[SevenNet-l3i5+D3(BJ) (machine-learned potential)] GePtO4 in No. 109: atomic volume = 10.5 A^3/atom
[PET-OMAD-S (machine-learned potential)] Al3GaPNAs2 in Amm2: atomic volume = 18.9 A^3/atom
[MACE-MPA-0 (machine-learned potential)] PtF3 in R-3c (remark: doubtful: it relaxed to a cell whose proportions differ from the given one's by over 8%): atomic volume = 15.1 A^3/atom
[r²SCAN+D3(BJ)] IrTeI in No. 156: atomic volume = 27.8 A^3/atom
[r²SCAN+SOC] Nb2TaVC4 in No. 166: atomic volume = 10.7 A^3/atom
[HISS+SOC] La2PdCuGe2 in No. 187: atomic volume = 22.7 A^3/atom
[GAM] In4Ga3Sb3As4 in No. 160: atomic volume = 31.4 A^3/atom
[DFT-LDA] FePt2Ni in No. 123: atomic volume = 12.9 A^3/atom
[SG4] IrRhPt10 in No. 139, at 3 GPa: atomic volume = 14.6 A^3/atom
[TM] Bi2ScAlO6 in No. 146: atomic volume = 12.3 A^3/atom
[HSE06 hybrid DFT] Fr5CuO2Te in P4/mmm, -1% biaxial strain in the (110) plane: atomic volume = 39.9 A^3/atom
[DFT-LDA] AlBN2 in Cm, at 4.5 GPa: atomic volume = 8.6 A^3/atom
[PET-OMAD-S+D3(BJ) (machine-learned potential)] Al4NPAs2 in No. 82: atomic volume = 17.8 A^3/atom
[BEEF-vdW] KAuSe2 in P4/mbm, -1% biaxial strain in the (100) plane: atomic volume = 29.3 A^3/atom; vs expt.: unstrained KAuSe2 (P4/mbm): volume = 27.16 Å³/atom (diffraction)
[r2SCAN meta-GGA] In4NP2Sb in No. 115: atomic volume = 24.7 A^3/atom
[PBEsol0] Zn3SnTe4 in No. 121: atomic volume = 31.5 A^3/atom
[DFT (PBEsol)] Sn2GeSi5 in No. 111: atomic volume = 23.6 A^3/atom
[PET-OMAD-S+D3(BJ) (machine-learned potential)] Ag3AuTe2 in No. 155: atomic volume = 26.7 A^3/atom; vs expt.: Ag3AuTe2 (I4132): volume = 23.37 Å³/atom (diffraction)
[r²SCAN+D3(BJ)-ATM] NbV2 in Fd-3m: atomic volume = 14.9 A^3/atom
[DFT (PBEsol)] CaPdGa2Ge in I4mm: atomic volume = 18.8 A^3/atom
[DFT-LDA] ScAl3 in No. 166: atomic volume = 16.3 A^3/atom
[r2SCAN meta-GGA] NaHS in C2 (remark: doubtful): atomic volume = 22.0 A^3/atom
[TPSS] Pt6SnSb in No. 225: atomic volume = 16.5 A^3/atom
[WC] BaMg2O3 in No. 71: atomic volume = 13.4 A^3/atom